Computed values

Calculations on ZnCr<sub>2</sub>Se<sub>4</sub> [Fd-3m] with r²SCAN0 yield a volume of 20.8 Å³ per atom.

Calculations on strontium nitrate (Sr(NO<sub>3</sub>)<sub>2</sub>) [Pa-3] with r²SCAN0 yield a volume of 12.9 Å³ per atom. In experiments on it, the volume is 13.23 Å³/atom (diffraction).

Calculations on iridarsenite (iridium diarsenide) [P2<sub>1</sub>/c] (structure from r2SCAN relaxation) with G0W0 and the Wannier-Mott model, for the lowest exciton, which may be dark or indirect (remark: estimated for the indirect exciton, with the direct one at 1.52 eV, and with the binding by the Wannier–Mott model) yield a calculated optical gap of 1.20 eV. In experiments on it, the optical gap is 1.0 eV (298 K, approximate).

With RPBE, we obtain for cubic BaZrO3 [Pm-3m] (remark: without LO-TO splitting) a top optical phonon of 447 cm⁻¹. As measured, it has a highest zone-centre phonon of 516 cm⁻¹ (cubic perovskite, single crystal, infrared reflectivity with Kramers-Kronig analysis).

Calculations on barium zinc pyrophosphate (BaZnP<sub>2</sub>O<sub>7</sub>) [P-1] with BLYP yield a lattice constant a of 5.501 Å, a lattice constant b of 7.788 Å, a lattice constant c of 7.740 Å, a cell angle α of 102.88 degrees, a cell angle β of 95.26 degrees and a cell angle γ of 93.73 degrees.

With BLYP, we obtain for SrIn<sub>2</sub>As<sub>2</sub> [P6<sub>3</sub>/mmc] a lattice constant a of 4.398 Å and a lattice constant c of 18.639 Å. Experiment gives SrIn2As2 (P63/mmc) a = 4.222, c = 18.11 Å (hexagonal EuIn2P2 type, single crystal, 200 K, single-crystal X-ray diffraction).

Calculations on EuZn<sub>2</sub>P<sub>2</sub> [P-3m1] with vdW-DF3-opt2 yield a volume of 19.3 Å³ per atom.

Calculations on CaSnSiO5 [C2/c] with BLYP yield an isotropic shear modulus of 52.7 GPa, an isotropic Young's modulus of 135 GPa, an isotropic Poisson's ratio of 0.280, an elastic constant C11 of 136 GPa, an elastic constant C12 of 62.5 GPa and an elastic constant C13 of 52.3 GPa.

Calculations on Tl-2212 (Tl2212) with revPBE yield a volume of 15.8 Å³ per atom. Experimentally, it has a volume of 14.52 Å³/atom (diffraction).

With B3LYP, we obtain for spinel CdCr2O4 [Fd-3m] a spin moment of Cr of 2.49 μB.

With B3LYP, we obtain for Heusler Co2TiSn [Fm-3m] a spin moment of Co of 1.45 μB and a spin moment of Ti of 0.50 μB. Experiment gives Co2TiSn (Fm-3m) an ordered moment of 1.03 μB (for Co, Moment per Co).

With RPBE, we obtain for lawrencite (iron(II) chloride) a volume of 27.6 Å³ per atom. In experiments on it, the volume is 21.91 Å³/atom (diffraction).